Computed values

1. Mn4N [Pm-3m]: r²SCAN (remark: doubtful) volume 12.7 Å³/atom; vs experimental value: volume = 11.57 Å³/atom (diffraction)